Simulation summary

Within r2SCAN, the point defect W_Ti (site 2 of 3) in Ga2TaTi3N2 (space group P3m1, No. 156) (1 in 12) is found to have a density of states N(E) averaged over approximately E_F ± 0.4 eV of 0.428 states/eV per atom.
The neutral point defect V_Ca in AlGa4Ag3Ca2 (space group P-4m2, No. 115) (30-atom cell) was studied in PBEsol, where its density of states N(E) averaged over approximately E_F ± 0.4 eV equals 0.449 states/eV per atom.
The neutral point defect V_Pt (site 5 of 5) in Cu5Pt7 (space group Pmm2, No. 25) (36-atom cell) was studied in PBEsol, where its density of states N(E) averaged over approximately E_F ± 0.4 eV equals 0.778 states/eV per atom.
A (100)-oriented surface of Ir4YGe6 (space group I-42m, No. 121) (9.9 Å film) was studied in HSE06 (remark: doubtful: it includes the strain energy of another functional's geometry), where its surface formation energy equals 1.94 J m⁻².
NbZr2CN2 (space group P-3m1, No. 164) was studied in optB88-vdW (remark: doubtful: it includes the strain energy of another functional's geometry), where its ΔH_f equals -1.46 eV per atom.
NbZr2HfN4 (space group P2/m, No. 10) was studied in r2SCAN, where its density of states N(E) averaged over approximately E_F ± 0.4 eV equals 0.357 states/eV per atom.
Within rev-vdW-DF2, the neutral point defect V_Sb (site 5 of 6) in a sheet of Sb6S4Te5 (30-atom cell, from the pure elements) (remark: doubtful: it includes the strain energy of another functional's geometry) is found to have a formation energy of 1.56 eV.
Within PBEsol+SOC, CuPtCe2Mg4 (space group Pm, No. 6) is found to have a net spin moment of 0.18 μB per atom.
Experimentally, AlFe2B2 (Cmmm) has a volume of 9.28 Å³/atom (diffraction). Within PBEsol, AlFe2B2 (space group P4/mbm, No. 127) is found to have a volume of 8.7 Å3/atom.
magnesium cyanamide (space group R-3m, No. 166) was studied in r²SCAN+rVV10, where its volume equals 10.8 Å3/atom.
A (11-20)-oriented surface of ZnKSb (space group P-6m2, No. 187) (11.2 Å film) was studied in PBEsol, where its surface formation energy equals 0.48 J m⁻².
A (001)-oriented surface of rock-salt chromium nitride (18.2 Å film) was studied in PBEsol (remark: not the ground state; doubtful: the cell isn't fully relaxed), where its net spin moment equals 0.79 μB per atom.
Within HSE03, a neutral Ca-on-Au antisite in CaAuF4 (space group I4/mcm) (24-atom cell) (remark: doubtful: the average over energy may be far from the value at the Fermi level itself, and can even change the other way) is found to have a density of states N(E) averaged over approximately E_F ± 0.4 eV of 0.328 states/eV per atom.
Within HSE06, Au substituting for Al (site 1 of 2) in D022 TiAl3 (space group I4/mmm) (1 in 27) is found to have a density of states N(E) averaged over approximately E_F ± 0.4 eV of 0.388 states/eV per atom.
The (110) surface of Pt3Sn2 (space group Pnma) (8.9 Å film) was studied in N12 (remark: doubtful: it includes the strain energy of another functional's geometry), where its surface formation energy equals 1.16 J m⁻².
Within BLYP, the point defect Cu_Ga in Al3Ga2NiSc3 (space group P31m, No. 157) (1 in 6) is found to have a density of states N(E) averaged over approximately E_F ± 0.4 eV of 0.392 states/eV per atom.
The point defect Pb_Si in ScBaSi (space group P4/nmm, No. 129) (1 in 8) was studied in LDA (remark: doubtful: it includes the strain energy of another functional's geometry), where its energy of substitution equals 0.27 eV.
A (10-10)-oriented surface of Al6Zn3La2 (space group P-62m, No. 189) (13.4 Å film) was studied in r2SCAN, where its theoretical band gap equals 0.00 eV.
Within r²SCAN+SOC, a (110)-oriented surface of SrSb2 (space group P21/m, No. 11) (9.5 Å film) is found to have a density of states N(E) averaged over approximately E_F ± 0.2 eV of 0.438 states/eV per atom.
The point defect Ga_Al (site 1 of 4) in Al8La3Sr (space group P3m1, No. 156) (1 in 24) was studied in PBEsol, where its energy of substitution equals -0.18 eV.
Within PBEsol+DMFT, Sc4Ir3RhPt4Zn4 (space group P-43m) is found to have a largest persistent d-electron local moment in the paramagnet of 0.055 μB, a maximum equal-time d-shell moment of 1.116 μB and a m*/m_band of 1.011.
PtNa2C6N6 (space group P-31m, No. 162) was studied in SevenNet-l3i5+D3(BJ) (machine-learned potential), where its ΔH_f equals 0.00 eV per atom.
The neutral point defect V_Ca (site 2 of 2) in calcium fluoride (space group P-62m, No. 189) (27-atom cell, F-rich) was studied in WC (remark: doubtful: it includes the strain energy of another functional's geometry), where its formation energy equals 0.91 eV.
Within r2SCAN, Sc4ZrN4 (space group I4/m) is found to have a unit-cell parameter a of 7.195 Å and a unit-cell parameter c of 4.498 Å.